Formula; Space group; experimental value; Functional; Remark; Result
cubic ytterbium titanium oxide Yb₂Ti₂O₇; Fd3̄m; ordered moment = 0.95 μB (for Yb, at 0.06 K, by neutron diffraction, on a powder); DFT-PBE; -; spin moment of Yb 0.77 μB
YbAs; Fm-3m; ordered moment = 0.85 μB (for Yb); DFT-PBE; -; spin moment of Yb 0.00 μB
rhombohedral sodium ytterbium sulfide NaYbS₂; R3̄m; -; vdW-DF2; -; spin moment of Yb 0.52 μB
triclinic YbNaP₂S₆; P1̄; -; MS2; -; spin moment of Yb 0.73 μB
NaCl-type YbP; -; ordered moment = 0.79 μB (for Yb); vdW-DF-cx; -; spin moment of Yb 0.00 μB
K6Yb3P5S20; C2/c; -; revPBE+D3; it relaxed far from the starting structure; spin moment of Yb 0.60 μB
orthorhombic barium ytterbium copper oxide BaYb₂CuO₅; Pnma; -; HSE06+D3; -; "spin moment of Yb 0.99 μB; spin moment of Cu 0.71 μB"
spinel CdYb₂S₄; -; -; r2SCAN+D3; -; spin moment of Yb 0.76 μB